| Crystal | Symmetry | System | Functional | Remark | Result | observed |
|---|---|---|---|---|---|---|
| BaAl2ZrO6 | I-42m | - | HSE06@PBE | - | calculated E_g^dir 4.768 eV | - |
| NiPt | R-3m | - | PBE | - | a-axis length 2.703 angstrom; c lattice constant 25.80 angstrom; crystallographic density D_x 15.49 g cm⁻³; average nearest-neighbour interatomic distance 2.544 angstrom | - |
| Hf2ZrS2Se4 | - | 2D sheet, ε_yy = +2.25%, other strain components zero, y in-plane and ⊥ shortest lattice vector | CHGNet 0.3.0 (machine-learned potential) | - | E_strain 1.773 meV per atom; in-plane uniaxial stress (+ tensile, − compressive) 0.611 N/m | - |
| Na3AgS2 | Ibam | -0.5% isotropic strain within the (001) plane | PBEsol | - | m_e* 0.39 m_e | - |
| Nb3MoO8 | Cmmm | -3% isotropic strain within the (100) plane | PBEsol | doubtful: it relaxed to a cell whose proportions differ from the given one's by over 8% | net magnetic moment μ 0.07 μ_B/atom | - |
| PtCoB2 | I-4m2 | +1.5% biaxial strain in (001), no Poisson relaxation | LDA | - | electronic DOS in a window of about ±0.2 eV centered on the Fermi energy 0.275 states/eV per atom | - |
| cubic InN | - | - | LDA | doubtful: it includes the strain energy of another functional's geometry | energy difference ΔE with respect to the wurtzite phase 10.52 meV per atom | - |
| RuCo2NiSi8 | C2/m | -0.5% isotropic strain within the (010) plane | revPBE | - | calculated band gap 0.00 eV | - |
| Re2Se3S | - | 2D sheet, both in-plane lattice constants changed by +1.5% | GLLB-SC | - | direction-averaged hole mass m_h (harmonic mean) 0.938 m_e | - |
| InGa2As3 | P6_3mc | - | PBE | - | V/N 25.7 Å^3/atom | - |
| monoclinic Cr3Se4 | C2/m | +2% uniaxial strain along [010] | MS2 | - | electronic DOS in a window of about ±0.2 eV centered on the Fermi energy 0.263 states/eV per atom; spin polarisation near the Fermi level 83.35 %; maximum atom-resolved spin moment 3.491 Bohr magnetons; E_strain 2.502 meV per atom; uniaxial stress (tension positive) 2.085 GPa | unstrained Cr3Se4 (C2/m): ordered moment 4 μB (for Cr, 4.2 K, Cr I site) |
| InB3N4 | P-43m | - | PBE | - | m_e* 0.89 m_e | - |
| InBP2 | P-4m2 | - | r2SCAN | without LO-TO splitting | top zone-centre optical mode 645 1/cm | - |
| BaCd4La | F-43m | +1.5% uniaxial deformation along [001], cell otherwise fixed | PBEsol | - | electronic DOS in a window of about ±0.2 eV centered on the Fermi energy 0.694 states/eV per atom; E_strain 1.012 meV per atom; uniaxial stress (tension positive) 1.116 GPa | - |
| Ge2SSe | Pmn2_1 | - | GW (G0W0@PBE) | - | calculated band gap 1.10 eV | Ge2SSe (alloy, Pnma): band gap 1.38 eV (polarised absorption and photoreflectance) |
| MgZnO2 | P-4m2 | +1.8% shear strain between [110] and [001] | PET-OMat-S (machine-learned potential) | - | E_strain 0.855 meV per atom; shear stress σ_s 1.253 GPa | - |
| TlI | - | sheet, +6% biaxial strain in its plane | r²SCAN+rVV10 | - | min. optical phonon freq. at Γ (imag. as negative) 17.26 1/cm | - |
| Ru4SnSi3 | R3 | - | PET-OMAD-S (machine-learned potential) | without LO-TO splitting | top zone-centre optical mode 406 1/cm | - |
| Ba2CaWSe6 | I4/m | - | PET-MAD-S 1.6 (machine-learned potential) | - | min. optical phonon freq. at Γ (imag. as negative) 27.29 1/cm | - |
| K2PtCl6 | Fm-3m | lattice parameters set to K2PtBr6 values | TPSS | - | direction-averaged hole mass m_h (harmonic mean) 3.481 m_e | - |
| Fe7Ru | P-6m2 | P = 4 GPa | r2SCAN | doubtful | change in cell volume -1.206 % | - |
| W2CTa | R-3m | - | PBEsol+SOC | doubtful: it includes the strain energy of another functional's geometry | E_form 0.00 eV atom⁻¹ | - |
| KNaCrO3 | C2/c | - | PBE+U | - | net magnetic moment μ 0.33 μ_B/atom | - |
| BaSrTi2O6 | P4mm | - | PBEsol | - | a-axis length 3.929 angstrom; c lattice constant 7.923 angstrom; crystallographic density D_x 5.657 g cm⁻³; average nearest-neighbour interatomic distance 2.084 angstrom; d_min(Sr–first shell) 2.698 angstrom; longest Sr bond length in the first coordination shell 2.800 angstrom | - |